First-principles data

Calculations on Cs3Ta2BiO9 (space group P-3m1, No. 164) with SCAN+rVV10 yield a V/N of 14.4 Å3/atom.
Calculations on 1T-PtS2 (space group P-3m1, No. 164) (pressurized to 1.5 GPa) with PET-OMat-S+D3(BJ) (machine-learned potential) yield a V/N of 16.8 Å3/atom. As measured, PtS2 (P-3m1) at ambient pressure has a volume of 18.26 Å³/atom (diffraction).
Calculations on Ca2Au2AsP (space group C2/m, No. 12) with PET-OMat-S+D3(BJ) (machine-learned potential) yield a V/N of 20.9 Å3/atom.
Calculations on B2 YIn (space group Pm-3m, No. 221) with BLYP yield a V/N of 28.0 Å3/atom. As measured, YIn (Pm-3m) has a volume of 27.65 Å³/atom (diffraction).